Q: What does r2SCAN give for a sheet of BiSb3S3Te3 (remark: doubtful)?
A: The IP is 5.52 eV.

Q: What does PBE+D3 give for the AgO4I (100) surface (I-42m) (13.0 Å slab)?
A: The IP is 6.53 eV.

Task: estimate the LDA result for the Si_P defect in a sheet of P (substitution level 1/32).
Answer: IP 5.79 eV

Q: What does PBEsol give for the LaAlTe3 (100) surface (I-4m2) (8.8 Å slab)?
A: The IP is 5.61 eV.

Task: estimate the PBEsol result for the (010) surface of HfZrO4 (Pc) (5.0 Å film).
Answer: IP 7.25 eV

Q: What does RPBE give for a sheet of GeBi2Te4 (R3m) (1 layer) (remark: doubtful)?
A: The IP is 4.52 eV.

Q: What does TPSS give for the MgZn3S3Se (010) surface (Cm) (5.8 Å slab)?
A: The IP is 6.12 eV.

Q: What does r2SCAN give for the monoclinic Li2SO4 (001) surface (7.9 Å slab)?
A: The IP is 7.28 eV.

Q: What does r²SCAN+rVV10 give for the (10-10) surface of MgS (P63mc) (10.5 Å film)?
A: The IP is 4.49 eV.

Task: estimate the LDA result for a 2D slab of Sc2Te3 (R-3m) (layer number N = 1).
Answer: IP 5.42 eV

Q: What does PBEsol+D3(BJ) give for a (11-20)-oriented film of ordered GaAs0.5Sb0.5 (approximately 8 Å thick, {110} in cubic notation, with phosphorus replacing the outermost arsenic)?
A: The IP is 4.75 eV.

Q: What does r2SCAN give for a sheet of ScSb3STe5 (remark: doubtful)?
A: The IP is 4.78 eV.

Q: What does PBEsol+D3(BJ) give for the Al3As2Sb (100) surface (Imm2) (6.2 Å slab)?
A: The IP is 5.10 eV.

Q: What does BLYP give for a 2D slab of Ge4H (outermost H replaced by F)?
A: The IP is 6.76 eV.

Task: estimate the HSE06 result for a 2D slab of AgInI4 (P2/m) (N = 2 layers).
Answer: IP 6.27 eV

Task: estimate the HSE06@PBE result for the Cd2HgS2Se (010) surface (Cm) (6.2 Å slab).
Answer: IP 6.28 eV

Q: What does PBE give for the Al2CO (11-20) surface (P-6m2) (5.2 Å slab)?
A: The IP is 4.83 eV.

When WS2 (R3m) is measured, the ionisation energy is 5.74 eV (film, 1 layer).
Q: What does LDA give for a 2D slab of WS2 (P63/mmc) (N = 3 layers)?
A: The IP is 5.30 eV.

Task: estimate the rVV10 result for a 2D slab of 1T-Sc2CCl2 (P-3m1) (N = 3 layers).
Answer: IP 6.08 eV

Q: What does r2SCAN give for the In3AsSb2 (010) surface (Imm2) (20.7 Å slab)?
A: The IP is 4.78 eV.

Q: What does PBEsol give for a neutral W vacancy (next to 5 S and 1 Se) in a sheet of W3S5Se (27-atom cell) (remark: doubtful)?
A: The IP is 5.25 eV.

Q: What does r²SCAN+D3(BJ) give for a 2D slab of InTe?
A: The IP is 5.67 eV.

Q: What does PBEsol give for the (100) surface of Ba2ZrS4 (I4/mmm) (12.3 Å film)?
A: The IP is 4.51 eV.

Task: estimate the PBEsol result for the α-Ga2O3 (0001) surface (4.5 Å slab).
Answer: IP 6.21 eV

Q: What does HSEsol give for the (100) surface of YSc2In2N5 (C2/m) (14.0 Å film)?
A: The IP is 5.22 eV.

Task: estimate the PBE+D4 result for the HgZn2S2Se (100) surface (Imm2) (7.9 Å slab).
Answer: IP 5.74 eV

Task: estimate the LDA result for a 2D slab of ordered WSe0.25S1.75 (remark: doubtful).
Answer: IP 5.95 eV

Task: estimate the HSE06@PBE result for the vacancy-ordered double perovskite Cs2SnCl6 (111) surface (Fm-3m) (17.9 Å slab).
Answer: IP 7.85 eV

Task: estimate the HSE06@PBE result for a 2D slab of BN (Fmm2) (N = 3 layers).
Answer: IP 6.51 eV

Task: estimate the PBE+D3 result for a (110)-oriented film of InP (about 8 Å thick, with arsenic in place of the outermost phosphorus).
Answer: IP 4.91 eV

Q: What does PBE give for the K2Se3 (110) surface (Cmc21) (17.9 Å slab)?
A: The IP is 4.22 eV.

Task: estimate the vdW-DF2 result for the (11-20) surface of InGaSbAs (R3m) (4.3 Å film).
Answer: IP 4.96 eV